Simulation summary

- (010)-oriented Au<sub>3</sub>Mg<sub>2</sub>Y<sub>3</sub>Zn surface (space group Amm2, #38), 6.5 Å film: PET-OMat-S (machine-learned potential) surface energy γ 1.09 J m⁻²
- Al<sub>2</sub>As<sub>5</sub>Ga<sub>4</sub>P (space group R3, #146), phosphorus-site germanium, 1 in 4: hybrid DFT (HSE06) calculated widest DOS gap near the Fermi level E<sub>F</sub> 1.533 eV, calculated occupied-unoccupied gap 0.000 eV
- (100)-oriented CaCuGe<sub>2</sub>Pt surface (space group I-4m2, #119), 4.2 Å film: DFT (r2SCAN) mean nearest-neighbour (NN) spacing 2.479 Å, slab thickness between the outermost nuclei 3.310 Å, min. internuclear distance 2.409 Å
- (110)-oriented Mg<sub>2</sub>N<sub>2</sub>Zn surface (space group I4/mmm, #139), 13.3 Å film: DFT (r2SCAN) conduction band minimum below the vacuum level 3.27 eV
- ordered PbHf<sub>0.5</sub>Zr<sub>0.5</sub>O<sub>3</sub> (space group R-3, #148): ωB97X extinction coefficient at 589 nm 0.000, extinction coefficient at 193 nm 0.000
- CaCu<sub>2</sub>La<sub>2</sub>O<sub>6</sub> (space group I4/mmm, #139): hybrid DFT (HSE06) (remark: doubtful: it includes the strain energy of another functional's geometry) ΔH<sub>f</sub> -2.30 eV per atom
- Cu<sub>2</sub>MgS<sub>4</sub>Si (space group Pmn2<sub>1</sub>, #31): hybrid DFT (HSE06) a-axis lattice constant 7.570 Å, lattice parameter b 6.470 Å, lattice parameter c 6.198 Å; vs measured: a = 7.563, b = 6.448, c = 6.179 Å (293 K, diffraction, on the paper's own axes)
- (100)-oriented MnRh<sub>3</sub>Sc<sub>2</sub> surface (space group Cmmm, #65), 6.5 Å film: DFT (LDA) calculated bandgap energy 0.00 eV
- C<sub>2</sub>I<sub>3</sub>N<sub>2</sub>Rb (space group Pmmn, #59), neutral nitrogen monovacancy, 32-atom cell: PBE0 (remark: doubtful) calculated widest DOS gap near the Fermi level E<sub>F</sub> 2.396 eV
- S<sub>3</sub>SeV<sub>5</sub> (space group Cm, #8): DFT (PBEsol) ΔH<sub>f</sub> -0.97 eV per atom
- H<sub>3</sub>NdO<sub>3</sub> (space group P6<sub>3</sub>/m, #176), neutral neodymium monovacancy, 28-atom cell: DFT (PBEsol) DOS near E<sub>F</sub> (about ±0.4 eV) 0.628 states/eV per atom, spin polarisation near the Fermi level 97.76 %, cell spin magnetic moment 6 μB, largest local spin magnetic moment μ<sub>spin</sub> 2.415 μB
- CaHF (space group Pmc21): hybrid DFT (HSE06) H–neighbour distance averaged over the 3 closest atoms 2.348 Å
- Cu<sub>3</sub>NiPtSc<sub>3</sub> (space group P-62c, #190): DFT (r2SCAN) ΔH<sub>f</sub> -0.48 eV per atom
- C<sub>4</sub>Ca<sub>2</sub>FeMn<sub>3</sub> (space group C2, #5): DFT (PBEsol) net magnetization 0.18 μ_B/atom
- CsHBr2 (space group I4/mcm): hybrid DFT (HSE06) cell volume per atom 36.0 Å³/atom
- C11b PdTi<sub>2</sub>: HLE17 DOS near E<sub>F</sub> (about ±0.4 eV) 0.995 states/eV per atom
- (0001)-oriented Pt<sub>3</sub>Ti<sub>2</sub>Zn<sub>2</sub> surface (space group R-3m, #166), 13.2 Å film: DFT (r2SCAN) DOS near E<sub>F</sub> (about ±0.2 eV) 0.424 states/eV per atom
- Al<sub>4</sub>Cu<sub>3</sub>Ru (space group P4/mmm, #123), aluminum-site indium, 1 in 16: rMS-RPBEl DOS near E<sub>F</sub> (about ±0.4 eV) 0.338 states/eV per atom
- (010)-oriented BiS<sub>2</sub>Sc surface (space group C2/c, #15), 9.1 Å film: DFT (r2SCAN) mean nearest-neighbour (NN) spacing 2.568 Å, slab thickness between the outermost nuclei 7.577 Å, min. internuclear distance 2.449 Å
- C<sub>6</sub>Nb<sub>2</sub>Ta<sub>3</sub>Ti (space group P1, #1), neutral carbon monovacancy (site 5 of 6), 24-atom cell: SCAN+rVV10 DOS near E<sub>F</sub> (about ±0.4 eV) 0.314 states/eV per atom
- (100)-oriented Co<sub>3</sub>Mo surface (space group Pmmn, #59), 4.0 Å film: r²SCAN+rVV10 (remark: doubtful) DOS near E<sub>F</sub> (about ±0.2 eV) 0.923 states/eV per atom, spin polarisation near the Fermi level -10.19 %, largest local spin magnetic moment μ<sub>spin</sub> 1.435 μB
- Pb2CdTe3 (space group Immm), (001) surface, 13.2 Å film: HISS ionisation energy 4.96 eV
- In<sub>2</sub>PbTe<sub>4</sub>Th (space group P2/m, #10), indium-site thallium (site 1 of 2), 1 in 8: hybrid DFT (HSE06) calculated widest DOS gap near the Fermi level E<sub>F</sub> 0.846 eV, calculated occupied-unoccupied gap 0.846 eV
- BaCu<sub>2</sub>O<sub>3</sub> (space group Cmmm, #65), neutral copper self-interstitial, 36-atom cell: DFT (r2SCAN) greatest distance moved by any host atom 0.489 Å